Simulation summary

Br2CLa2 in P-3m1 by rev-vdW-DF2 => theoretical density 5.32 g/cm3
Rb2BaPa2O7 in I4/mmm by HSE06 => computed smallest direct band-gap energy Eg,dir 4.98 eV
HfFe8Al4 in I4/mmm by r²SCAN => average volume per atom 13.4 Å³/atom
Ar4CsKTe in P-6m2 by r²SCAN => theoretical density 2.68 g/cm3, E_compound − E_competing phases 143 meV atom⁻¹, E_coh per atom 0.96 eV/atom
Ba5In2Sb in I4/mcm by r2SCAN+rVV10 => formation energy per atom -0.71 eV/atom
Br2Cl4MoTi in C2/m by r2SCAN+U+rVV10 => average volume per atom 26.1 Å³/atom
AgCl5Li4 in P2_1 by r²SCAN => theoretical density 2.41 g/cm3, E_compound − E_competing phases 9 meV atom⁻¹, E_coh per atom 3.34 eV/atom
SiO2 (silica) in I-42d by r²SCAN => formation energy per atom -2.93 eV/atom [lab value: SiO2 (phase not stated): formation enthalpy -217.7 kcal/mol, or -3.147 eV/atom (298 K, crystalline)]
Cd2CsLi3Se4 in P3m1 by r²SCAN => average volume per atom 25.2 Å³/atom
IrO4Os in Pmmm by PBEsol => theoretical density 11.74 g/cm3, N(EF) 0.44 per eV per atom
AlC2LiO6 in I-42d by HSE06 => computed smallest direct band-gap energy Eg,dir 7.21 eV, theoretical density 2.08 g/cm3, E_compound − E_competing phases 116 meV atom⁻¹
cristobalite-type phosphorus oxynitride in I2_12_12_1 by AFQMC on cohesion (with the RPA's size correction) => E_coh (AFQMC) 4.94 eV/atom, fraction of the cohesive energy due to electron correlation 46 %
BaVNiAs2 in P4/nmm by PBE => computed VBM–CBM gap 0.00 eV
NiSiTa in P-62m by r²SCAN => computed VBM–CBM gap 0.00 eV
GeIrMn2 in I-4m2 by r²SCAN => magnetization M 0.00 μ_B/atom
AgPPd5 in P4/mmm by r²SCAN => magnetization M 0.00 μ_B/atom
Al3Pd2U in P6/mmm by r²SCAN => largest local moment 2.41 μ_B, magnitude of the spin polarisation of the Fermi-level density of states 16 % [lab value: ordered moment 0.85 μB (hexagonal, for U)]
hexagonal potassium hexafluorosilicate in P6_3mc by HSE06 => computed smallest direct band-gap energy Eg,dir 9.63 eV, theoretical density 2.80 g/cm3, E_compound − E_competing phases -59 meV atom⁻¹ [lab value: K2SiF6 (Fm-3m): optical gap 9.6 eV (powder, 7.3 K, exciton peak in synchrotron VUV luminescence excitation spectrum); K2SiF6 (hieratite, Fm-3m): density 2.719 g/cm³ (from X-ray cell)]
IrPb2 in I4/mcm by r²SCAN => magnetization M 0.00 μ_B/atom
AlF6MgNa in Pc by r²SCAN => average volume per atom 11.4 Å³/atom
BSi3Ta5 in P6_3/mcm by r²SCAN => theoretical density 12.69 g/cm3, E_compound − E_competing phases 10 meV atom⁻¹, E_coh per atom 7.34 eV/atom, N(EF) 0.39 per eV per atom
RbTlNi3S4 in Fmm2 by r2SCAN+rVV10 => theoretical density 5.16 g/cm3, E_compound − E_competing phases -6 meV atom⁻¹, E_coh per atom 4.04 eV/atom
KYF4 (potassium yttrium tetrafluoride) in Cmcm by r²SCAN => bulk modulus B0 37 GPa
LiLuO2 in P63mc by HSE06 => computed VBM–CBM gap 5.91 eV
B2BeH2 in P-3m1 by PBE => theoretical density 1.91 g/cm3, E_coh per atom 3.71 eV/atom, N(EF) 0.08 per eV per atom
MgPd2 in Pnma by r²SCAN => energy released on O2 uptake 8.85 eV per molecule, first-step O2 uptake by mass 2.2 %
Ge6PdYb2 in Amm2 by PBEsol => PBEsol bandgap without the f bands for the valence state in the Hubbard-I approximation 0.0 eV
Ca2MgCu3As3 in P63/mmc by r2SCAN+rVV10 => formation energy per atom -0.77 eV/atom
Hf3Mg2O13Ta2 in C2/m by PBE => formation energy per atom -3.06 eV/atom
CdH3LiO3 in R3c by r2SCAN+D4 => magnetization M 0.00 μ_B/atom
Cl6CrCuRb2 in Fm-3m by r2SCAN+U => largest local moment 2.95 μ_B, saturation magnetic polarisation Js 0.00 T, ferromagnetic stabilization energy relative to the lowest competing magnetic order -8.3 meV per magnetic atom
Ba2SiTeS3 in P21/m by HSEsol => magnetization M 0.00 μ_B/atom